Computed values

PBE+D3(BJ) run on wurtzite InSb (remark: doubtful) finished: elastic stiffness constant C44 = 15.14 GPa, polycrystalline Poisson's ratio ν (Hill average) = 0.316, empirical Vickers hardness estimate = 2.635 GPa, polycrystalline longitudinal sound velocity = 3.401 km/s, polycrystalline transverse sound velocity = 1.765 km/s, elastic-constant Debye temperature TD = 179.7 K; vs experiment: InSb (F-43m): Poisson's ratio 0.298 (isotropic average of measured elastic constants), Knoop hardness 2.2 GPa, longitudinal speed of sound 3.8 km/s, transverse speed of sound 1.91 km/s (293 K), Debye temperature 206 K (calorimetric, limit T to 0 K)
PET-OMat-S (machine-learned potential) run on manganese nickel gold arsenide (Mn2NiAuAs2) in R3m, No. 160 finished: elastic stiffness constant C44 = 20.11 GPa
PET-MAD-S 1.6 (machine-learned potential) run on TaNbP2 in P-6 finished: elastic stiffness constant C44 = 87.99 GPa, polycrystalline Poisson's ratio ν (Hill average) = 0.337, polycrystalline longitudinal sound velocity = 5.156 km/s, polycrystalline transverse sound velocity = 2.556 km/s, elastic-constant Debye temperature TD = 326.1 K
PET-OMat-S (machine-learned potential) run on zirconium palladium silicide (ZrPdSi2) in P4/mmm, No. 123 finished: elastic stiffness constant C44 = 43.68 GPa, polycrystalline Poisson's ratio ν (Hill average) = 0.406